Within DFT (PBE), Pt3Sc (space group Pm-3n) is found to have an atomic volume of 17 Å³ per atom. In experiments on Pt3Sc (Pm-3m), the volume is 15.50 Å³/atom (diffraction).
Within r2SCAN+U+rVV10, Cl6LiMnV (space group P312) is found to have an atomic volume of 22 Å³ per atom.
Al3BO6 (space group Pmn21) was studied in HSE06 hybrid DFT, where its atomic volume equals 8 Å³ per atom.
CsF3Fe (space group C2/m) was studied in r2SCAN+U, where its atomic volume equals 17 Å³ per atom. As measured, CsF3Fe (P63/mmc) has a volume of 16.31 Å³/atom (diffraction).
UO (space group R-3m) was studied in r2SCAN+U, where its atomic volume equals 16 Å³ per atom. Measurements on UO (Fm-3m) find a volume of 14.89 Å³/atom (diffraction).
FNb2S2 (space group C2/m) (non-spin-polarized) was studied in DFT (PBE), where its atomic volume equals 16 Å³ per atom.
Al2Ni2Si (space group P-3m1) was studied in DFT (PBE), where its atomic volume equals 13 Å³ per atom.
Within r2SCAN+rVV10, Be4H2O9Si2 (space group Imm2) is found to have an atomic volume of 10 Å³ per atom. In experiments on Be4H2O9Si2 (Cmc21), the volume is 8.94 Å³/atom (diffraction).
Cl6Na3V (space group P21/c) was studied in r2SCAN meta-GGA, where its atomic volume equals 22 Å³ per atom.
Within r2SCAN+U, CePO4 (space group C2/m) is found to have an atomic volume of 13 Å³ per atom. In the lab, CePO4 (P21/c) shows a volume of 12.50 Å³/atom (diffraction).
Within r2SCAN meta-GGA, CrGaMnOs (space group F-43m) is found to have an atomic volume of 14 Å³ per atom.
lithium monoboride (space group R-3m) was studied in r2SCAN meta-GGA, where its atomic volume equals 9 Å³ per atom.
As3O2S3Sb (space group P21/m) was studied in r2SCAN+D4, where its atomic volume equals 23 Å³ per atom.
Within r2SCAN meta-GGA, GaRu2V (space group P4/mmm) is found to have an atomic volume of 13 Å³ per atom.
Within r2SCAN meta-GGA, Rb2Se9Y8 (space group R-3m) is found to have an atomic volume of 27 Å³ per atom.
Within HSE06 hybrid DFT, K2S2O7 (space group C2) is found to have an atomic volume of 19 Å³ per atom. Measurements on K2S2O7 (C2/c) find a volume of 14.95 Å³/atom (diffraction).
LaSbOSe2 (space group P2/c) was studied in r2SCAN meta-GGA, where its atomic volume equals 25 Å³ per atom.
Ba(OH)2·H2O (space group Pnn2) was studied in r2SCAN+rVV10, where its atomic volume equals 10 Å³ per atom.
Within r2SCAN+rVV10, Fe4O11P2 (space group P-1) is found to have an atomic volume of 10 Å³ per atom.
platinum(II) bromide (space group R-3m) was studied in HSE06+D3, where its atomic volume equals 26 Å³ per atom.
Within DFT (PBEsol), Al3MgY2 (space group R-3m) is found to have an atomic volume of 21 Å³ per atom.
NaCl-type sodium iodide was studied in DFT (PBE), where its atomic volume equals 35 Å³ per atom. In experiments on it, the volume is 33.90 Å³/atom (diffraction).
CoO2Rb (space group Cmcm) was studied in r2SCAN+rVV10, where its atomic volume equals 19 Å³ per atom.
Within r2SCAN meta-GGA, SbTi6Tl (space group Pm-3) is found to have an atomic volume of 18 Å³ per atom.
Within r2SCAN+rVV10, HgI6Pt2 (space group Pc) is found to have an atomic volume of 36 Å³ per atom.
HgNa3 (space group Fm-3m) was studied in r2SCAN meta-GGA, where its atomic volume equals 27 Å³ per atom.
Within r2SCAN meta-GGA, Ra3Cd2O3S2 (space group R3m) is found to have an atomic volume of 25 Å³ per atom.
Within DFT (PBE), LiCa2C3H (space group P4/mbm) is found to have an atomic volume of 12 Å³ per atom. In experiments on LiCa2C3H (P4/mbm), the volume is 12.48 Å³/atom (150 K, diffraction).
Li4Cu7S7 (space group P3m1) was studied in r2SCAN meta-GGA, where its atomic volume equals 15 Å³ per atom.
Fe3Li4O7 (space group C2/m) was studied in r2SCAN+U, where its atomic volume equals 9 Å³ per atom.
Within r2SCAN+rVV10, AgBr6CuRb2 (space group I4/mmm) is found to have an atomic volume of 28 Å³ per atom.
Within r2SCAN+U, Co3O5Ti (space group C2/m) is found to have an atomic volume of 11 Å³ per atom.